Within PBEsol, CdSi₂ in R3̄m, rhombohedral is found to have a V/N of 20.0 Å³ per atom.
Sc₂InGaO₆ in P6̄m2, hexagonal (pressurized to 1.5 GPa) was studied in PBEsol, where its V/N equals 11.8 Å³ per atom.
Within HSE06@PBE, CaSrSn₂O₆ in P4/mmm, tetragonal is found to have a calculated energy gap of 3.38 eV.
In the lab, CdSe (P63mc) shows a hole mass of 0.6 m_e. wurtzite CdSe in P6₃mc, hexagonal was studied in PBEsol, where its harmonic mean of the directional hole effective masses equals 0.147 m0.
TiSn₃S₄Se₄ in P3m1, trigonal was studied in PET-OMAD-S+D3(BJ) (machine-learned potential), where its Hill-averaged shear modulus GH equals 25.52 GPa, its Young's modulus (Voigt–Reuss–Hill average) equals 64.61 GPa, its elastic tensor component C11 equals 120.3 GPa, its elastic tensor component C12 equals 36.63 GPa, its elastic tensor component C13 equals 20.86 GPa and its elastic tensor component C33 equals 53.80 GPa.
CoSe in P6₃/mmc, hexagonal was studied in r²SCAN (remark: without LO-TO splitting), where its highest phonon wavenumber at q = 0 (without LO–TO splitting) equals 215 cm^-1.
Measurements on unstrained NaBr (Fm-3m) find a volume of 26.64 Å³/atom (diffraction). rock-salt NaBr in Fm-3m (+3% uniaxial strain along [001]) was studied in PBEsol+D3(BJ), where its V/N equals 25.1 Å³ per atom.
In experiments on unstrained BN (hexagonal, P63/mmc), the static permittivity is 4.15 (ceramic, 298 K, hot-pressed, 100 Hz to 100 MHz). Within r²SCAN, w-BN (uniaxial strain ∥ [0001]: -3%) is found to have an εs of 6.7.
Hf2Si4C5 in R-3m was studied in LDA (remark: doubtful: it includes the strain energy of another functional's geometry), where its formation energy from the elements equals -0.24 eV/atom.
ZnGe₂ZrO₅ in P3m1, trigonal was studied in rev-vdW-DF2 (remark: doubtful: the gap is so narrow that the bands may be inverted), where its electron effective mass m* equals 0.71 m0.
Within MACE-MPA-0 (machine-learned potential), Zn₂Al₃ in C2/m, monoclinic (+1% isotropic strain within the (100) plane) is found to have a V/N of 16.2 Å³ per atom.
Within PBEsol, HfTiO₄ in P4̄2₁m, tetragonal (remark: without LO-TO splitting) is found to have a highest phonon wavenumber at q = 0 (without LO–TO splitting) of 801 cm^-1.